DFT results

[DFT-r2SCAN] ZrNbAlC (space group P-3m1): a = 3.212 Å, lattice parameter c = 14.25 Å
[DFT-HSE06] YFBr2, ultrathin sheet: a = 4.123 Å, length of lattice vector b = 4.320 Å, z_max − z_min of the atomic positions = 3.833 Å
[DFT-r2SCAN] V2MoAu (space group P4/mmm), Zn_Au center, 1 in every 8 substituted: a = 3.138 Å, lattice parameter c = 5.994 Å, average of the 14 shortest interatomic distances from the doping site = 2.869 Å, relative change in mean atomic volume = -0.595 %
[DFT-r2SCAN] CoB2SnO6 (space group R-3): a = 4.727 Å, lattice parameter c = 14.89 Å; vs measured: a = 4.723, c = 14.911 Å (300 K, powder X-ray diffraction)
[DFT-r2SCAN] Ba2CaIn2Sb4 (space group C2/m): a = 17.04 Å, length of lattice vector b = 5.151 Å, lattice parameter c = 7.360 Å
[DFT-r2SCAN] Y3CuAg2 (space group P4/mmm) (remark: doubtful: the k-mesh, or the interpolation on it, may be too coarse): a = 3.556 Å, lattice parameter c = 10.82 Å
[DFT-PBEsol] Ga2SnBi2 (space group I4/mmm): a = 3.814 Å, lattice parameter c = 17.56 Å, D_calc = 8.792 g cm⁻³, average nearest-neighbour interatomic distance = 3.006 Å, smallest interatomic separation = 2.697 Å
[DFT-PBEsol] K4Na2PBi (space group Amm2): a = 10.64 Å, length of lattice vector b = 5.454 Å, lattice parameter c = 9.436 Å, D_calc = 2.683 g cm⁻³, average nearest-neighbour interatomic distance = 3.255 Å, average bond length from Bi to its 3 closest atoms = 3.147 Å
[DFT-r2SCAN] Ag2CuAl (space group C2/m) (remark: doubtful: the k-mesh, or the interpolation on it, may be too coarse): a = 5.560 Å, length of lattice vector b = 5.584 Å, lattice parameter c = 3.907 Å
[DFT-PBEsol] Mg4PdZn2, slab cut parallel to the (0001) plane, thickness: approx. 7 Å, indexing: ordered cell: a = 4.520 Å, average nearest-neighbour interatomic distance = 2.719 Å, z_max − z_min of the atomic positions = 5.385 Å
[DFT-PBEsol] Y2IrSi2, slab cut parallel to the (100) plane, thickness: approx. 13 Å, indexing: ordered cell: a = 4.435 Å, length of lattice vector b = 6.448 Å, average nearest-neighbour interatomic distance = 2.638 Å, z_max − z_min of the atomic positions = 11.88 Å
[DFT-r2SCAN] Li2TlSbBr6 (space group R-3), I_Br center, 1 in every 18 substituted: a = 6.967 Å, lattice parameter c = 23.83 Å, average of the 3 shortest interatomic distances from the doping site = 3.058 Å, relative change in mean atomic volume = 1.079 %
[r2SCAN+D3(BJ)] TiSn3S8 (space group P-3m1), Br_S center (site 3 of 4), 1 in every 24 substituted: a = 3.617 Å, lattice parameter c = 23.65 Å, average of the 3 shortest interatomic distances from the doping site = 2.832 Å, relative change in mean atomic volume = 1.296 %
[DFT-PBEsol] UPdGa (space group P-62m): a = 6.763 Å, lattice parameter c = 4.193 Å
[DFT-HSE06] Li3BiO4 (space group I-43m): a = 8.662 Å, D_calc = 6.006 g cm⁻³, average nearest-neighbour interatomic distance = 2.002 Å, average bond length from Bi to its 6 closest atoms = 2.111 Å
[DFT-r2SCAN] SrCuZn3 (space group C2/c), K substituting for Sr, 1 in 6: a = 6.274 Å, length of lattice vector b = 10.06 Å, lattice parameter c = 6.176 Å, average of the 17 shortest interatomic distances from the doping site = 3.372 Å, relative change in mean atomic volume = 0.402 %
[DFT-r2SCAN] NbIr3 (space group Pm-3m), Zn substituting for Nb, 1 in 8: a = 3.892 Å, average of the 12 shortest interatomic distances from the doping site = 2.759 Å, relative change in mean atomic volume = -0.592 %
[DFT-r2SCAN] Heusler NbCo2Al, Mg_Co center, 1 in every 16 substituted: a = 5.963 Å, average of the 8 shortest interatomic distances from the doping site = 2.655 Å, relative change in mean atomic volume = 1.665 %
[DFT-PBEsol] MnGa6 (space group Cmcm): a = 7.469 Å, length of lattice vector b = 6.452 Å, lattice parameter c = 8.880 Å
[DFT-r2SCAN] MoAl5 (space group R-3c), Mg_Mo center, 1 in every 8 substituted: a = 4.916 Å, lattice parameter c = 26.41 Å, average of the 12 shortest interatomic distances from the doping site = 2.846 Å, relative change in mean atomic volume = 1.292 %
[DFT-r2SCAN] Cs2SrSn2S4 (space group C2/m), Al_Sn center, 1 in every 6 substituted: a = 17.72 Å, length of lattice vector b = 4.089 Å, lattice parameter c = 8.837 Å, average of the 3 shortest interatomic distances from the doping site = 2.293 Å, relative change in mean atomic volume = -2.778 %
[DFT-r2SCAN] Ti2Si5C7 (space group R3m), P substituting for Si (site 2 of 5), 20% P: a = 3.113 Å, lattice parameter c = 55.17 Å, average of the 4 shortest interatomic distances from the doping site = 1.876 Å, relative change in mean atomic volume = -0.766 %
[DFT-r2SCAN] zinc-blende HgSe (space group F-43m): a = 6.185 Å; vs measured: a = 6.08 Å (zincblende)
[r2SCAN+rVV10] 2H-stannic sulfide: a = 3.661 Å, lattice parameter c = 5.966 Å; vs measured: a = 3.647, c = 5.899 Å (2H)